Simulation summary

TaPtAl2 [Pmc21] (-1% [001] uniaxial strain) was studied in PBEsol, where its V/N equals 16 Å^3/atom.

Within PBE, Zr2CrSi6 [C222] (in the unit cell of Ti2CrSi6) is found to have a nearest-neighbor distance averaged over all atoms of 2.470 Å and an average Zr-site bond length (10 nearest neighbors) of 2.651 Å.

anatase-type zirconium dioxide ((110) plane strained biaxially by -2%) was studied in rigid-ion Morse (force field), where its V/N equals 14 Å^3/atom. In the lab, unstrained ZrO2 (P21/c) shows a volume of 11.88 Å³/atom (diffraction).

AlIn3N4 [Pm-3m] was studied in PBE, where its V/N equals 12 Å^3/atom.